DFT results

formula & symmetry & case & functional & remark & result & observed \\
\hline
D019 Fe3Ge(10-10) surface & - & t_film = 13.1 Å & PBEsol & - & total magnetic moment per atom 1.54 μ_B/atom & - \\
Cu2CeK2S4 & C2/m, No. 12 & - & r²SCAN & - & length of lattice vector a 14.40 Å; unit-cell parameter b 3.967 Å; length of lattice vector c 7.542 Å; mass density 3.886 g/cm³; average nearest-neighbor distance 2.572 Å; β (conventional cell) 110.1 ° & a = 14.32, b = 3.961, c = 7.496 Å (on the paper's own axes) \\
Zn2Cd2Se3Te & Pm, No. 6 & arsenic on the selenium site (AsSe) (site 5 of 6), sublattice concentration 1/12 & LDA & doubtful & total spin magnetic moment of the cell 0.333 Bohr magnetons; highest spin moment of any atom 0.169 Bohr magnetons & - \\
stannite-type ZnCu2SiS4 & - & indium on the zinc site (InZn), sublattice concentration 1/4 & DD-RSH-CAM & doubtful & total spin magnetic moment of the cell 0.500 Bohr magnetons; highest spin moment of any atom 0.172 Bohr magnetons & - \\
ordered RbCl0.8I0.2 & I4/mmm, No. 139 & - & PBEsol & - & B0 14 GPa & - \\
AgZr2Hf(110) surface & P4/mmm, No. 123 & t_film = 4.4 Å & PBEsol & - & workfunction 3.94 eV & - \\
In7Te10 & R32 & - & PBEsol & - & length of lattice vector a 14.86 Å; length of lattice vector c 18.88 Å & a = 14.873, c = 18.91 Å (diffraction) \\
XA-type CoFe2Si & - & neutral missing silicon atom (VSi), simulation box of 32 atoms & r²SCAN & - & mean radial shift ⟨Δr⟩ of the defect's first neighbours (negative if inward) -0.059 Å; largest displacement of a host atom 0.131 Å & - \\
PbIn2CaCl6 & R3, No. 146 & neutral native indium interstitial (In_i), relative to the pure elements, supercell of 30 atoms & AM05 & doubtful: it includes the strain energy of another functional's geometry & formation energy 1.49 eV & - \\
CuZn3Ga & Cmcm & (010) surface, 23.0 Å film & HSE06 & - & density of states within about 0.2 eV of the Fermi energy 0.223 states/eV per atom & - \\
Fe2UB6 & Immm, No. 71 & - & TM & - & density of states within about 0.4 eV of the Fermi energy 0.668 states/eV per atom; spin polarization around the Fermi energy 29.44 %; highest spin moment of any atom 1.332 Bohr magnetons & - \\
AlB2As3 & I-4m2 & (100) surface, 8.9 Å film & LDA & - & workfunction 4.92 eV & - \\